First-principles data

Crystal & Symmetry & Case & Theory & Remark & Magnetic moment [μB per atom] & expt. \\
\hline
D019 MoCo$_{3}$ & - & (10$\bar{1}$0) slab, thickness t = 8.8 Å & r2SCAN+rVV10 & doubtful & 0.7 & - \\
cubic intermetallic LiGd$_{3}$Ag$_{4}$ & Im$\bar{3}$m & - & LAK & - & 3.1 & - \\
intermetallic CoFe & - & (001) surface slab, slab thickness ca. 8 Å, Miller indices {110} referred to the underlying cubic lattice & DFT-LDA & - & 2.1 & - \\
orthorhombic intermetallic MnCo$_{2}$Au & Pmm2 & (110) slab, thickness t = 4.3 Å & DFT (PBE) & - & 1.9 & - \\
cubic intermetallic CoCuAl & F$\bar{4}$3m & (110) slab, thickness t = 9.8 Å & r2SCAN meta-GGA & doubtful: the cells may differ in a second way, such as a distortion that only some of them made, so their differences needn't come from the stated change & 0.6 & - \\
L12 Ni$_{3}$Fe & Pm$\bar{3}$m & - & r2SCAN meta-GGA & - & 1.3 & saturation moment per atom = 1.2 μB (Cu3Au type, ordered, approximate) \\
cubic iron silicide Fe$_{3}$Si & Pm$\bar{3}$m & - & DFT (PBE) & - & 1.6 & Fe3Si (Fm-3m): saturation moment per atom = 1.2 μB (saturation magnetization) \\
L12 MnPt$_{3}$ & Pm$\bar{3}$m & (111) slab, thickness t = 8.9 Å & revPBE & - & 1.1 & - \\
rhombohedral intermetallic FePd & R$\bar{3}$m & (11$\bar{2}$0) slab, thickness t = 8.0 Å & DFT (PBEsol) & - & 1.7 & - \\
tetragonal FeTe & P4/nmm & - & rev-vdW-DF2 & - & 1.0 & - \\
orthorhombic intermetallic Fe$_{2}$RhCo & Cmcm & - & LDA (VWN) & - & 2.1 & - \\
orthorhombic iron nickel boride FeNiB$_{2}$ & Amm2 & (010) slab, thickness t = 5.8 Å & DFT (PBE) & - & 0.3 & - \\
MnBi2S2Te2 & R3m & - & rev-vdW-DF2 & - & 0.7 & - \\
FeBiI & Pmn21 & (100) surface, 5.6 Å film & DFT (PBE) & - & 0.7 & - \\
monoclinic tantalum vanadium selenide Ta$_{3}$VSe$_{8}$ & C2/m & two-dimensional crystal, 1L & r2SCAN meta-GGA & - & 0.1 & - \\
Sr2MnO4 & I4/mmm & (001) surface, 18.8 Å film & r2SCAN meta-GGA & not the ground state & 0.4 & - \\